Simulation summary

Crystal & Symmetry & System & lab value & Theory & Remark & Result \\
\hline
defect chalcopyrite CdGa2Te4 & I-4 & +1% biaxial strain in the (100) plane & unstrained CdGa2Te4 (defect chalcopyrite, I-4): a = 6.093, c = 11.81 Å (298 K), density 5.77 g/cm³ & DFT (PBEsol) & - & c lattice constant 11.91 Å; D$_{calc}$ 5.707 g/cm^3; ⟨d$_{NN}$⟩ 2.664 Å; shortest Cd–X distance (X in the first shell) 2.816 Å; maximum distance from Cd to its first-shell neighbors 2.817 Å; out-of-plane strain normal to (100) -1.003 % \\
tetragonal CrWO$_6$ & P4mm & - & - & DFT (PBE) & doubtful & c lattice constant 4.342 Å \\
rhombohedral PtMgO$_2$ & R-3m & +3% strain applied along the [11-20] axis & - & DFT (PBE) & - & c lattice constant 18.33 Å; D$_{calc}$ 8.850 g/cm^3; ⟨d$_{NN}$⟩ 1.964 Å; shortest Pt–X distance (X in the first shell) 1.938 Å; maximum distance from Pt to its first-shell neighbors 1.938 Å; strain averaged over the two transverse directions -0.875 % \\
CdI2-type nickel dioxide & - & (0001)-plane biaxial strain: -0.75% & - & PBE+D3(BJ) & doubtful & c lattice constant 4.422 Å \\
RbKCl2 & P4/mmm & +1% uniaxial strain along [100] & unstrained K0.5Rb0.5Cl (alloy, rock salt, Fm-3m): density 2.434 g/cm³ (300 K, X-ray density) & DFT (PBE) & - & c lattice constant 6.549 Å; D$_{calc}$ 2.296 g/cm^3; ⟨d$_{NN}$⟩ 3.274 Å; shortest K–X distance (X in the first shell) 3.274 Å; maximum distance from K to its first-shell neighbors 3.286 Å; strain averaged over the two transverse directions -0.303 % \\
K$_3$ZnH$_5$ & I4/mcm & (100)-plane biaxial strain: +1.5% & unstrained K3ZnH5 (I4/mcm): a = 7.582, c = 11.167 Å (diffraction) & DFT (PBEsol) & - & c lattice constant 11.16 Å; D$_{calc}$ 2.061 g/cm^3; ⟨d$_{NN}$⟩ 2.124 Å; shortest Zn–X distance (X in the first shell) 1.647 Å; maximum distance from Zn to its first-shell neighbors 1.647 Å; out-of-plane strain normal to (100) -1.055 % \\
YSc2In2N5 & R-3m & -1% biaxial strain in the (11-20) plane & - & DFT (PBEsol) & - & c lattice constant 38.90 Å; D$_{calc}$ 6.551 g/cm^3; ⟨d$_{NN}$⟩ 2.273 Å; shortest N–X distance (X in the first shell) 2.234 Å; maximum distance from N to its first-shell neighbors 2.338 Å; out-of-plane strain normal to (11-20) 0.610 % \\
InAuSe & Cmme & - & - & DFT (PBE) & doubtful & c lattice constant 6.307 Å \\
tetragonal MgSr$_4$Li & I422 & (100)-plane biaxial strain: -1.5% & - & DFT (PBEsol) & - & c lattice constant 6.831 Å; D$_{calc}$ 2.507 g/cm^3; ⟨d$_{NN}$⟩ 3.554 Å; shortest Sr–X distance (X in the first shell) 3.624 Å; maximum distance from Sr to its first-shell neighbors 4.616 Å; out-of-plane strain normal to (100) 1.951 % \\
tetragonal Cu$_3$Mn$_2$ & I4/mmm & -0.5% strain applied along the [100] axis & - & DFT (PBEsol) & - & c lattice constant 13.66 Å; D$_{calc}$ 8.128 g/cm^3; ⟨d$_{NN}$⟩ 2.511 Å; shortest Mn–X distance (X in the first shell) 2.516 Å; maximum distance from Mn to its first-shell neighbors 3.014 Å; strain averaged over the two transverse directions 0.251 % \\
TaGe2 & I4/mmm & +1% uniaxial strain along [100] & unstrained TaGe2 (CrSi2 type, P6222): density 11.28 g/cm³ (pycnometric) & DFT (PBEsol) & - & c lattice constant 8.433 Å; D$_{calc}$ 11.31 g/cm^3; ⟨d$_{NN}$⟩ 2.755 Å; shortest Ge–X distance (X in the first shell) 2.755 Å; maximum distance from Ge to its first-shell neighbors 2.834 Å; strain averaged over the two transverse directions -0.270 % \\
tetragonal Al$_2$YLaO$_6$ & I-42m & +0.8% strain applied along the [100] axis & - & DFT (PBEsol) & - & c lattice constant 7.527 Å; D$_{calc}$ 5.978 g/cm^3; ⟨d$_{NN}$⟩ 1.994 Å; shortest Y–X distance (X in the first shell) 2.329 Å; maximum distance from Y to its first-shell neighbors 2.652 Å; strain averaged over the two transverse directions -0.175 % \\